| Crystal | Symmetry | Case | Method | Cell volume per atom [Å^3/atom] | expt. |
|---|---|---|---|---|---|
| PbSi5N8 | R-3m | +3% biaxial strain in the (0001) plane | r2SCAN meta-GGA | 9.8 | - |
| Hg3SSeTe | P3m1 | +0.8% biaxial strain in the (0001) plane | revPBE | 32.5 | - |
| HgZn2O3 | R3 | - | vdW-DF-C09 | 13.5 | - |
| ordered Si0.5Ge0.125Sn0.375 | Cm | ε_[100] = +2%, uniaxial | r2SCAN meta-GGA | 25.8 | - |
| AlBP2 | P1 | Cm order | DFT (PBEsol) | 15.7 | - |
| Cd6Se5Te | Cm | (100) in-plane biaxial strain of -1.6% | bond-order (force field) | 28.0 | - |
| Ga4Al2N3P3 | P3m1 | (0001) in-plane biaxial strain of -1% | CHGNet 0.3.0 (machine-learned potential) | 15.4 | - |
| TiHf2NbC4 | C2/m | (100) in-plane biaxial strain of -0.8% | DFT (PBEsol) | 11.2 | - |
| Fe3CoNi2 | C2/m | -1% uniaxial strain along [001] | DFT (PBE) | 11.3 | - |
| gray elemental selenium | - | - | rev-vdW-DF2 | 25.9 | volume = 27.10 Å³/atom (diffraction) |
| SiO2 | I41/amd | - | DFT (PBE) | 8.9 | SiO2 (P3221): volume = 12.58 Å³/atom (298 K, diffraction) |
| Zn3SSeTe | P3m1 | - | SevenNet-0 (machine-learned potential) | 20.1 | - |
| Li2InPb | P63/mmc | - | r2SCAN meta-GGA | 24.8 | - |
| corundum-type In2O3 | R-3c | - | DFT-LDA | 12.3 | volume = 12.61 Å³/atom (diffraction) |
| Ag2NiSn | Pm | +1.5% biaxial strain in the (001) plane | DFT (PBEsol) | 16.5 | - |
| CdHgZnTe3 | P3m1 | - | Stillinger-Weber (force field) | 31.8 | - |
| YSc4N5 | C2/m | -2% biaxial strain in the (001) plane | r2SCAN meta-GGA | 11.8 | - |
| PtNiSi | F-43m | - | DFT (PBE) | 14.7 | - |
| ordered Cd0.5Zn0.5S | P-4m2 | (001) in-plane biaxial strain of +0.75% | Stillinger-Weber (force field) | 22.3 | - |
| Li2CuAlAs2 | R3m | at p = 2.5 GPa | DFT (PBEsol) | 16.0 | - |
| HfSiC2 | R3m | (0001) in-plane biaxial strain of +0.75% | PET-OMat-S (machine-learned potential) | 13.5 | - |
| In2AlAs3 | P3m1 | - | PET-OMat-S (machine-learned potential) | 27.5 | - |
| CoNiAl2 | P21 | at p = 9 GPa | MEAM (force field) | 11.8 | - |
| AuCu5Sn6 | P-3m1 | - | DFT (PBEsol) | 19.0 | - |